Computed values

Task: estimate the HISS result for intermetallic Ti2Sn [No. 194] (+1.5% uniaxial strain along [11-20]).
Answer: mean atomic volume 17.9 Å³/atom
In the lab, unstrained Ti2Sn (P63/mmc) shows a volume of 17.81 Å³/atom (diffraction).

Q: What does DFT (PBEsol) give for Co2Ni7 [P-31m]?
A: The heat of formation is 0.00 eV/atom.

Q: What does r2SCAN meta-GGA give for the silver lanthanum gallium oxide Ag3LaGa2O6 [No. 12] (+2% uniaxial strain along [100])?
A: The electron band mass is 0.40 m0.

Q: What does HSE06 hybrid DFT give for a 2D sheet of ordered Hf0.75Ti0.25S2 (+3% biaxial strain in its plane)?
A: The calculated min. direct gap is 1.810 eV and the avg. in-plane σ2D (tension > 0) is 2.709 N/m.